DFT results

monoclinic Ba-In-Sn compound Ba2In3Sn (space group No. 8), keeping the Sr2In3Sn lattice / HSE06 / theoretical E_gap: 0.00 eV
Rh2O3(II)-type Ga2O3, -0.5% (010) biaxial strain / MACE-MPA-0 (machine-learned potential) / volume per atom: 9.7 A^3/atom; vs experimental value: unstrained Ga2O3 (C2/m): volume 10.44 Å³/atom (273 K, diffraction)
tetragonal Pd-Ni-Al compound Pd2NiAl3 (space group No. 123) / WC / N(E) within ~0.2 eV of EF: 0.362 states/eV per atom
rhombohedral V2CSn (space group No. 166) / SG4 / formation energy from the elements: -0.44 eV/atom
orthorhombic NbZr3N4 (niobium zirconium nitride) (space group No. 47) / SOGGA11 / volume per atom: 11.5 A^3/atom
rhombohedral ZnMg6Se3Te4 (space group No. 160) / mBJ / electron effective mass m*: 0.24 m_e
cubic La-Ni-Bi compound LaNiBi (space group No. 216), [001]–[110] shear strain: +1.2% / PBEsol / ΔE vs. the undeformed cell: 0.310 meV/atom / shearing stress: 0.341 GPa
tetragonal ScPd2Sb (scandium palladium antimonide) (space group No. 139) / mBEEF (remark: doubtful: it relaxed to a cell whose proportions differ from the given one's by over 8%) / N(E) within ~0.2 eV of EF: 0.294 states/eV per atom / Fermi velocity averaged over the Fermi surface: 4.870 10⁵ m/s